{"compound": "ordered InP0.5As0.5", "space_group": "P-4m2", "method": "PET-MAD-S 1.6 (machine-learned potential)", "volume [Å³ per atom]": 27.0}
{"compound": "Sc2PBr", "space_group": "Fmmm", "system": "3 GPa", "method": "SevenNet-l3i5 (machine-learned potential)", "volume [Å³ per atom]": 20.1}
{"compound": "Hf5S9Se", "space_group": "P3m1", "method": "PBE+D3(BJ)", "volume [Å³ per atom]": 21.8}
{"compound": "ZrGeSi2S8", "space_group": "I-4", "method": "MACE-MPA-0 (machine-learned potential)", "volume [Å³ per atom]": 19.7}
{"compound": "TaSi3C4", "space_group": "Cm", "system": "+0.5% (100) biaxial strain", "method": "PBE", "volume [Å³ per atom]": 10.9}
{"compound": "Sb2WO6", "space_group": "Aea2", "method": "PBEsol", "volume [Å³ per atom]": 13.5, "experiment": "Sb2WO6 (P-1): volume 14.04 Å³/atom (295 K, diffraction)"}
{"compound": "barium calcium tungsten oxide (Ba2CaWO6)", "space_group": "I4/m", "method": "vdW-DF-C09", "volume [Å³ per atom]": 14.7, "experiment": "volume 14.81 Å³/atom (diffraction)"}
{"compound": "TiMo3Se4Te4", "space_group": "Pm", "system": "+1.2% (001) biaxial strain", "method": "rev-vdW-DF2", "volume [Å³ per atom]": 23.7}
{"compound": "TaP", "space_group": "P-6m2", "method": "PBE", "volume [Å³ per atom]": 15.8}
{"compound": "nickelous oxide (NiO)", "space_group": "Fm-3m", "system": "-1% (110) biaxial strain", "method": "MACE-MPA-0 (machine-learned potential)", "volume [Å³ per atom]": 9.5, "experiment": "unstrained NiO (Fm-3m): volume 9.12 Å³/atom (diffraction)"}
{"compound": "HfGeO4", "space_group": "I41/a", "system": "-3% biaxial strain in the (001) plane", "method": "PBEsol", "volume [Å³ per atom]": 9.9, "experiment": "unstrained HfGeO4 (I41/a): volume 10.34 Å³/atom (diffraction)"}
{"compound": "Cd5MgS2Se4", "space_group": "P3m1", "method": "PBE+D3", "volume [Å³ per atom]": 26.8}